[PET-OMAD-S (machine-learned potential)] TaSiGe (P3_112, trigonal), -1.6% uniaxial strain parallel to [0001]: volume = 15 Å³/atom
[r2SCAN] delta-AuSn (P6_3/mmc, hexagonal): volume = 23 Å³/atom [expt.: volume = 22.35 Å³/atom (diffraction)]
[MACE-MPA-0 (machine-learned potential)] CoGaAl (P4_2/mmc, tetragonal), +1% uniaxial strain parallel to [001]: volume = 15 Å³/atom
[r2SCAN] CdSe (Fm-3m): volume = 23 Å³/atom [expt.: CdSe (P63mc): volume = 28.05 Å³/atom (diffraction)]
[PBEsol] Ta2GaC MAX phase (P6_3/mmc, hexagonal): volume = 14 Å³/atom
[r2SCAN] La2S2Te (P-3m1): volume = 30 Å³/atom
[PBEsol] In2Ga2P3Sb (Cm), -3% biaxial strain in the (010) plane: volume = 24 Å³/atom
[r2SCAN+D3(BJ)] W2SSe2Te (P3m1, trigonal), (0001) in-plane biaxial strain of +0.8%: volume = 21 Å³/atom
[PBEsol] PbSnZnSe3 (I4mm, tetragonal): volume = 25 Å³/atom
[MACE-MPA-0 (machine-learned potential)] Ru4CuAl5 (P4/mmm, tetragonal): volume = 14 Å³/atom
[PBEsol] MgSe2 (Pnnm, orthorhombic): volume = 23 Å³/atom
[SevenNet-l3i5 (machine-learned potential)] Sc4P2SbAsO16 (Immm, orthorhombic), +1.2% uniaxial strain parallel to [010]: volume = 11 Å³/atom
[r2SCAN] antiperovskite Ti3InN, (111) in-plane biaxial strain of -1.2%: volume = 15 Å³/atom
[rVV10] UPt4Cd (F-43m) (remark: not the ground state): volume = 19 Å³/atom
[SevenNet-l3i5 (machine-learned potential)] Mn3Ge (Pm-3m, cubic): volume = 12 Å³/atom
[PET-OMat-S (machine-learned potential)] Hf2Co4MgZn (Amm2, orthorhombic): volume = 14 Å³/atom
[r2SCAN] Ti3Co2Au3 (P-62m), at 2 GPa: volume = 15 Å³/atom
[SevenNet-l3i5 (machine-learned potential)] MgCeNi2P2 (P-3m1): volume = 16 Å³/atom
[MACE-MPA-0 (machine-learned potential)] YMn2C2 (I4/mmm, tetragonal): volume = 12 Å³/atom
[LDA] LiVBr4 (P2/m, monoclinic), spin-parallel state: volume = 23 Å³/atom
[HSE06] Cd3Be5S4Se4 (P3m1, trigonal): volume = 20 Å³/atom
[LDA] Sr2Cr2O5 (Pmmm), spins alternating (001) planes: volume = 12 Å³/atom
[PBEsol] AsVO4 (I4_1/a, tetragonal): volume = 11 Å³/atom
[PET-OMAD-S (machine-learned potential)] Bi2GeO5 (Cmc2_1, orthorhombic), (100) in-plane biaxial strain of -2%: volume = 14 Å³/atom [expt.: unstrained Bi2GeO5 (Cmc21): volume = 14.46 Å³/atom (diffraction)]